ordered In0.5Ga0.5S0.5Se0.5 [#160] by PBE+D3(BJ) => cell parameter a 3.820 Å, c-axis lattice parameter 23.99 Å, crystal density 4.857 g/cm³, average distance from each atom to its closest neighbor 2.507 Å, shortest S nearest-neighbour distance 2.523 Å, distance from S to its farthest first-shell neighbor 2.523 Å
ordered In0.5Ga0.25Al0.25Sb [#25], -1.5% [010] uniaxial strain by r2SCAN => cell parameter a 4.494 Å, b-axis lattice constant 8.849 Å, c-axis lattice parameter 6.406 Å, crystal density 5.301 g/cm³, average distance from each atom to its closest neighbor 2.710 Å, shortest Al nearest-neighbour distance 2.686 Å
rutile WO2 [P42/mnm] by PBEsol (remark: doubtful) => cell parameter a 4.954 Å, average of the 6 shortest interatomic distances from the W site 2.013 Å
chromium disilicide [#181], -2.25% isotropic strain within the (0001) plane by PBE => cell parameter a 4.314 Å, c-axis lattice parameter 6.450 Å, crystal density 5.184 g/cm³, average distance from each atom to its closest neighbor 2.483 Å, shortest Cr nearest-neighbour distance 2.486 Å, distance from Cr to its farthest first-shell neighbor 2.495 Å; vs experiment: unstrained CrSi2 (hexagonal, P6222): a = 4.442 Å, density 5 g/cm³ (theoretical density)
HfWN2 [P-6m2] by LDA => cell parameter a 2.900 Å, c-axis lattice parameter 5.804 Å, crystal density 15.34 g/cm³, average distance from each atom to its closest neighbor 2.175 Å, shortest Hf nearest-neighbour distance 2.303 Å, distance from Hf to its farthest first-shell neighbor 2.303 Å
W7Co6B8 [#175] by PBE => cell parameter a 8.737 Å, c-axis lattice parameter 3.229 Å
Pb3SSe2 [#12], +1.2% isotropic strain within the (001) plane by r2SCAN (remark: doubtful) => cell parameter a 7.571 Å, out-of-plane strain normal to (001) -1.220 %
AgAsF4 [#65], under 8 GPa pressure by PBEsol => cell parameter a 7.226 Å, b-axis lattice constant 7.242 Å, c-axis lattice parameter 3.233 Å, crystal density 5.079 g/cm³, average distance from each atom to its closest neighbor 2.049 Å, average of the 6 shortest interatomic distances from the Ag site 2.314 Å
copper gallium oxide [#36], +1.5% isotropic strain within the (010) plane by rev-vdW-DF2 => cell parameter a 3.250 Å, b-axis lattice constant 5.764 Å, c-axis lattice parameter 10.15 Å, crystal density 5.776 g/cm³, average distance from each atom to its closest neighbor 1.894 Å, shortest O nearest-neighbour distance 1.841 Å; vs experiment: unstrained CuGaO2 (R-3m): density 6.034 g/cm³ (X-ray)
trivanadium tetrasulfide [#176] by r2SCAN => cell parameter a 9.074 Å, c-axis lattice parameter 3.244 Å, crystal density 4.034 g/cm³, average distance from each atom to its closest neighbor 2.334 Å, shortest S nearest-neighbour distance 2.316 Å, distance from S to its farthest first-shell neighbor 2.525 Å; vs experiment: a = 9.099, c = 3.297 Å (100 K, diffraction)
Cd2PI [P3m1], +3% uniaxial strain along [11-20] by PBEsol => cell parameter a 4.330 Å, c-axis lattice parameter 7.530 Å, crystal density 5.084 g/cm³, average distance from each atom to its closest neighbor 2.595 Å, shortest I nearest-neighbour distance 2.964 Å, distance from I to its farthest first-shell neighbor 2.986 Å
NbSn2 [#70], +1% [010] uniaxial strain by LDA => cell parameter a 5.581 Å, b-axis lattice constant 9.829 Å, c-axis lattice parameter 18.85 Å, crystal density 8.486 g/cm³, average distance from each atom to its closest neighbor 2.854 Å, shortest Nb nearest-neighbour distance 2.826 Å; vs experiment: NbSn2 (Fddd): a = 5.626, b = 9.874, c = 19.116 Å (diffraction, on the paper's own axes); unstrained NbSn2 (Fddd): density 8.08 g/cm³